Calculated properties

Crystal & Symmetry & System & experimental value & Theory & Remark & Result \\
\hline
LiV4S8 & P-3m1 & - & - & PBEsol & - & crystallographic density D$_x$ 3.59 g/cm3; density of states at the Fermi level 0.65 per eV per atom \\
KNaO & P4/nmm & - & - & r2SCAN+rVV10 & - & formation energy -1.30 eV atom⁻¹ \\
alpha-GaLiO$_4$Si & - & - & volume 11.64 Å³/atom (diffraction) & r2SCAN & - & volume 11.6 Å^3/atom \\
InBr2 & I41/a & - & - & r2SCAN & - & net spin moment 0.00 μB/atom \\
Ba$_2$RaSb$_2$ & P-3m1 & species: Sb, start: crystal & - & r2SCAN & - & first-stage gravimetric antimony release capacity 4.1 % \\
Cu$_2$HfSe$_4$Tl$_2$ & C222 & - & - & HSE06 & - & calculated E$_g$^dir 2.32 eV \\
BaH$_8$Ru & I-4m2 & - & - & r2SCAN & - & calculated energy gap 3.48 eV \\
B$_4$V$_3$ & Immm & - & density 5.35 g/cm³ (Cr3B4 type) & PBE & - & crystallographic density D$_x$ 5.45 g/cm3; signed distance to the hull of all other phases (positive above) -4 meV per atom; cohesive energy of the solid 6.71 eV atom⁻¹; density of states at the Fermi level 0.42 per eV per atom \\
normal spinel magnesium aluminum oxide & - & - & volume 9.42 Å³/atom (diffraction) & HSE06 & - & volume 9.4 Å^3/atom \\
F$_6$NiSr & R-3 & - & - & r2SCAN+U & - & formation energy -2.62 eV atom⁻¹ \\
Ce$_3$Sb$_5$Ti & P6$_3$/mcm & - & ordered moment 2.15 μB (for Ce, the greatest amplitude in two coexisting magnetic phases, at 1.5 K, by neutron diffraction, on a powder) & r2SCAN & the magnetic order is undecided & maximum local moment m$_{max}$ 0.97 Bohr magnetons; volume magnetization μ$_{0M}$ 0.14 T; magnitude of the spin polarisation P at the Fermi energy 42 %; energy by which FM order is favored over the best competing order 1 meV per magnetic atom \\
Br$_6$LaRb$_3$ & R3 & - & - & an optimally tuned hybrid (PBE-based) & - & tuned short-range Fock exchange fraction α 52.2 %; Wannier spread Ω of the orbital used for tuning 1.79 Å² \\
Cu$_2$O$_3$Pb & Cmme & - & - & a test of r2SCAN's magnetic order (no splitting calculated) & - & mean altermagnetic spin-splitting energy calculated with the HSE06 hybrid functional 0.000 eV \\
B$_6$Hf$_2$Lu & P6/mmm & - & - & r2SCAN & - & formation energy -0.99 eV atom⁻¹ \\
Ta2ReB2 & P4/mbm & - & - & PBE & - & net spin moment 0.00 μB/atom \\
O$_8$Ti$_3$V & Cmmm & u: 8.3, double counting: following, kelvin: 600 & - & PBEsol+DMFT at 600 K with U = 8.3 eV, paramagnetic & - & DMFT spectral gap in the paramagnetic state 0.5 eV; max. long-lived local moment m$_z$ (DMFT, PM phase) 1.0 Bohr magnetons; largest DMFT instantaneous on-site magnetic moment (z component) 1.53 Bohr magnetons \\
BNi$_3$OsTa$_3$ & Cmcm & - & - & PBE & - & formation energy -0.44 eV atom⁻¹ \\
Fe$_3$Zn & Pm-3m & - & - & PBE & - & volume 12.2 Å^3/atom \\
CoB$_2$O$_4$ (cobalt metaborate) & Imm2 & - & - & r2SCAN & - & maximum local moment m$_{max}$ 2.53 Bohr magnetons; volume magnetization μ$_{0M}$ 0.00 T; energy by which FM order is favored over the best competing order -35.1 meV per magnetic atom \\
CaP$_2$Zn$_2$ & P-3m1 & - & - & PBE & - & formation energy -0.72 eV atom⁻¹ \\
Ga$_2$HfNi$_3$ & P-3m1 & - & - & PBE & - & formation energy -0.45 eV atom⁻¹ \\
Sr2ZrReO6 & P21/c & - & - & r2SCAN & - & volume 13.2 Å^3/atom \\
CoF$_6$Fe & C2/m & - & - & r2SCAN+U & - & maximum local moment m$_{max}$ 4.06 Bohr magnetons; volume magnetization μ$_{0M}$ 0.00 T; energy by which FM order is favored over the best competing order -158 meV per magnetic atom \\
USbSe & P4/nmm & - & ordered moment 1.5 μB (ZrSiS type, for U), saturation moment per atom 0.56 μB (5 K, spontaneous moment from easy-axis magnetisation) & r2SCAN & the magnetic order is undecided & maximum local moment m$_{max}$ 2.60 Bohr magnetons; volume magnetization μ$_{0M}$ 0.41 T; magnitude of the spin polarisation P at the Fermi energy 63 %; energy by which FM order is favored over the best competing order 3 meV per magnetic atom \\
Cr$_2$F$_7$ & P-1 & - & - & r2SCAN & - & conduction band edge spin splitting 0.00 eV \\
MoNaO$_6$Os & P3 & - & - & r2SCAN+U & - & formation energy -1.62 eV atom⁻¹ \\
inverse perovskite lithium barium hydride & - & - & - & G0W0@r2SCAN & - & lowest direct QP gap from one-shot GW starting from r2SCAN 4.64 eV; minimum direct gap minus fundamental gap from G0W0 on top of r2SCAN 0.38 eV \\
Al$_2$Cs$_2$O$_9$P$_2$ & P-1 & - & - & HSE06 & - & calculated E$_g$^dir 6.93 eV \\
Ce$_3$O$_{12}$Y$_4$ & P-1 & without spin polarization & - & r2SCAN & - & formation energy -3.78 eV atom⁻¹ \\
Lu$_2$O$_2$S (lutetium oxysulfide) & Pnma & - & Lu2O2S (P-3m1): band gap 4.48 eV (powder, diffuse reflectance) & HSE06 & - & calculated E$_g$^dir 3.90 eV \\
BaNiS$_2$SeTi & Cmcm & without spin polarization & - & r2SCAN & - & modulus of rigidity 28.7 GPa; Young's modulus (Y) 75.6 GPa \\
LaPt$_2$Si & Cmcm & - & - & r2SCAN & - & formation energy -1.23 eV atom⁻¹ \\